Simulation summary

With PW91, we obtain for low quartz (silica) ((0001)-plane biaxial strain: +2.4%, cell clamped out of plane) an electron effective mass of 0.75 electron masses. When SiO2 (amorphous) is measured, the electron mass is 0.5 m_e (film, tunnelling effective mass, thermally grown thin oxide, Fowler-Nordheim tunnelling).
With PBE+D3(BJ), we obtain for orthorhombic TiSnN₂Cl₂ (Pmm2) (remark: doubtful) a hole mass (harmonic mean over directions) of 0.602 m_e.
Calculations on tetragonal NbMo (P4/mmm) (cell parameters taken from MoNi) with r2SCAN+rVV10 (remark: doubtful) yield a density of states within about 0.2 eV of the Fermi level of 1.204 states/eV per atom.
Calculations on Cu3Au-type Pt₃Mn with r2SCAN+rVV10 yield a volume of 14.8 Å³ per atom. Measurements on it find a volume of 14.80 Å³/atom (diffraction).